Computed values

Crystal, Symmetry, experimental value, Functional, Result
zinc-blende SiGe, F-43m, "Si0.5Ge0.5 (alloy, amorphous): optical gap = 1.43 eV (film, hydrogenated a-Si,Ge:H, about 50 at.% Ge, magnetron sputtered, Tauc plot)", DFT-r2SCAN, theoretical band gap 0.8 eV
Bi, Im-3m, Bi (R-3m): volume = 35.38 Å³/atom (diffraction), DFT-r2SCAN, volume 31 Å³/atom